Computed values

FeCoO3 [R-3] by PET-OMat-S (machine-learned potential) (remark: without LO-TO splitting) => highest-frequency Γ mode without LO–TO splitting 667 cm^-1
YNbO4 [P2/c] by MACE-MPA-0 (machine-learned potential) (remark: without LO-TO splitting) => highest-frequency Γ mode without LO–TO splitting 756 cm^-1; vs experiment: YNbO4 (M fergusonite (monoclinic), C2/c): highest zone-centre phonon = 815 cm⁻¹ (powder, Raman-active modes only, Raman spectroscopy)
ScAl2N3 [P3m1] by DFT (PBEsol) => wavenumber of the lowest-lying optical phonon at the Brillouin zone centre (negative if imaginary) 118.1 cm^-1
SnTiPbSrO6 [P4mm] by DFT (PBEsol) => V/N 12.8 Å³ per atom
SnZrHfS6 [P3m1] by DFT-LDA => V/N 21.1 Å³ per atom
Mn3NCl3 [Pm-3m] by PET-OMat-S (machine-learned potential) => wavenumber of the lowest-lying optical phonon at the Brillouin zone centre (negative if imaginary) -196.6 cm^-1
GaScN2 [P3m1], on the lattice of GaAlN2 by DFT (PBEsol) (remark: without LO-TO splitting) => highest-frequency Γ mode without LO–TO splitting 753 cm^-1
elpasolite AlNaK2F6, +0.75% (111) biaxial strain by PBE+D3 => calculated E_g (direct) 6.821 eV
rock-salt TiN [Fm-3m], +0.8% strain applied along the [001] axis by r2SCAN meta-GGA => DOS within ~0.2 eV of E_F 0.400 states/eV per atom, average band velocity magnitude at E_F 7.393 10⁵ m/s
GaAl2Sb3 [P3m1] by HSE06@PBE => calculated energy gap 0.95 eV
hexagonal WSi2 [P6222], -1.5% (0001) biaxial strain by DFT (PBE) (remark: without LO-TO splitting) => highest-frequency Γ mode without LO–TO splitting 426 cm^-1; vs experiment: WSi2 (I4/mmm): highest zone-centre phonon = 450 cm⁻¹ (film, Raman scattering)
ZrAl2SrO6 [R32] by rSCAN (remark: doubtful: it includes the strain energy of another functional's geometry) => formation enthalpy -3.36 eV atom⁻¹
stannite SnZnCu2Se4, -1.6% (001) biaxial strain by DFT (PBEsol) => a-axis length 5.575 Å, c-axis length 11.56 Å, crystallographic density D_x 5.797 g/cm3, nearest-neighbor distance averaged over all atoms 2.413 Å, shortest Se–neighbor distance in the first coordination shell 2.379 Å, longest Se–neighbour distance in the first coordination sphere 2.581 Å; vs experiment: unstrained SnZnCu2Se4 (stannite, I-42m): density = 5.675 g/cm³ (300 K, X-ray); unstrained SnZnCu2Se4 (I-42m): a = 5.692 Å (polycrystal, powder X-ray diffraction)
AlScGaInO6 [R3], +3% strain applied along the [0001] axis by MACE-MPA-0 (machine-learned potential) => V/N 11.1 Å³ per atom
SnSi3 [Imm2] by DFT (PBEsol) => V/N 23.2 Å³ per atom
Pb5Si3 [R3m] by PET-OMat-S (machine-learned potential) => formation enthalpy 0.43 eV atom⁻¹